DFT results

compound & space group & system & functional & remark & result & experiment \\
\hline
Ag3CuS2 & No. 141 & - & revPBE+D3 & - & calculated band-gap energy 0.00 eV & band gap = 1.05 eV (jalpaite, 298 K, direct) \\
AgAuTe4 & P2/c & - & rev-vdW-DF2 & without LO-TO splitting & ω_max(Γ) 162 1/cm & highest zone-centre phonon = 158 cm⁻¹ (300 K, polarized Raman) \\
TiCoSn & F-43m & - & r²SCAN & - & E_f -0.28 eV atom⁻¹ & - \\
B1 lead selenide & - & - & HSE & - & single-crystal elastic constant C33 128 GPa; single-crystal elastic constant C44 19.0 GPa; single-crystal elastic constant C66 19.0 GPa & C44 = 15.53 GPa (cubic, single crystal, 298 K) \\
cubic nickel disulfide & - & - & revPBE+D3 & D3 may have made this false & V/N 14.1 Å³/atom & volume = 15.32 Å³/atom (295 K, diffraction) \\
Cu2O2Sr & No. 141 & - & vdW-DF-cx & - & calculated min. direct gap 1.79 eV & band gap = 3.3 eV (298 K) \\
rubidium hexafluorozirconate (Rb2ZrF6) & No. 164 & - & HSEsol & - & calculated min. direct gap 9.28 eV & - \\
D022 Ni3V & No. 139 & - & r2SCAN+rVV10 & - & V/N 10.8 Å³/atom & volume = 11.14 Å³/atom (diffraction) \\
orthorhombic silicon phosphide & No. 36 & - & OFR2 & - & E_f -0.15 eV atom⁻¹ & formation enthalpy = -62 kJ/mol (298 K, relative to white phosphorus) \\
elpasolite cesium silver antimony chloride & - & cell and ions relaxed in r2SCAN+rVV10 & r2SCAN+rVV10 with independent particles and HSE06's gap, where absorption reaches 1 per μm & by direct transitions alone, 1.11 eV above the indirect gap & calculated optical gap E_opt 3.26 eV & - \\
CdCs2Ge3S8 & No. 19 & - & HSEsol & - & calculated min. direct gap 3.51 eV & band gap = 3.38 eV (orthorhombic) \\
LiCa3OsO6 & R-3c & - & PBE0 & - & V/N 12.1 Å³/atom & volume = 12.17 Å³/atom (290 K, diffraction) \\